Simulation summary

PBEsol gives Hf4O7Te (Pmm2) a volume of 13.9 Å³ per atom.

rev-vdW-DF2 predicts that monoclinic MnSb2S4 (C2/m) (+0.75% biaxial strain in the (001) plane) has a volume of 22.8 Å³ per atom. As measured, unstrained MnSb2S4 (Pnma) has a volume of 22.45 Å³/atom (diffraction).

PBE predicts that Sc5AlN6 (#12) (biaxially strained by +3% in the (001) plane, cell otherwise fixed) has an energy relative to the unstrained cell of 28.93 meV/atom and a mean in-plane stress, positive in tension of 13.50 GPa.

PET-OMat-S (machine-learned potential) predicts that TaMoN2 (#174) (+3% [11-20] uniaxial strain, lateral dimensions fixed) has an energy relative to the unstrained cell of 14.05 meV/atom and a uniaxial stress, positive in tension of 12.85 GPa.

PBE predicts that LiScFe2O4 (#123) (under 2 GPa pressure) has a calculated band gap of 0.00 eV.

PBEsol gives Rb2PbCdCl6 (P4/mmm) a hole mass (harmonic mean over directions) of 0.233 m_e.

HSE06@PBE gives HfSiO4 (#216) ((111) biaxial strain, ε = -1%) a calculated band gap of 6.35 eV. Experimentally, unstrained HfSiO4 (amorphous) has a band gap of 6.0 eV.

r2SCAN+rVV10 gives BaGeCO (P3m1) a density of states within about 0.2 eV of the Fermi level of 0.861 states/eV per atom and a mean Fermi velocity of 2.386 10⁵ m/s.